Computed values

formula, symmetry, system, theory, remark, E_f [eV per atom], measured
Pb2AsPS6, C2/m, -, PBE, -, -0.1, -
ScLaSi2O7, C2, -, PBE, doubtful: it includes the strain energy of another functional's geometry, -3.1, -
Hf3Ni2Si3, Cmcm, -, SevenNet-0 (machine-learned potential), -, -0.9, -
LiCuO, Cmcm, -, PBEsol, -, -1.1, "LiCuO (I4/mmm): formation enthalpy = -391.9 kJ/mol (powder, 298 K, oxide melt drop solution calorimetry)"
RbCuO, I4/mmm, initial symmetry I4/mmm, MACE-MPA-0 (machine-learned potential), -, -1.0, -
ordered CdSe0.5Te0.5, P4/nmm, initial symmetry P4/nmm, LDA, doubtful: it includes the strain energy of another functional's geometry, -0.3, -
D023 HfAl3, I4/mmm, -, PBEsol, doubtful: it includes the strain energy of another functional's geometry, -0.4, "formation enthalpy = -148 kJ/mol, or -0.384 eV per atom (give or take 0.021, at 300 K, by direct drop calorimetry)"
W3NbSi8, P2/m, -, r2SCAN, -, -0.3, -
ordered Ca0.5Sr0.5ZrO3, P4/mmm, -, PBEsol, -, -3.3, -
Ga4Te, P-42_1c, -, PBE, doubtful: it includes the strain energy of another functional's geometry, 0.1, -
PdMoTe4, P2/m, -, PET-OMat-S (machine-learned potential), doubtful: it includes the strain energy of another functional's geometry, -0.1, -
Bi2SiWO8, Pm, -, PBE, doubtful: it includes the strain energy of another functional's geometry, -1.8, -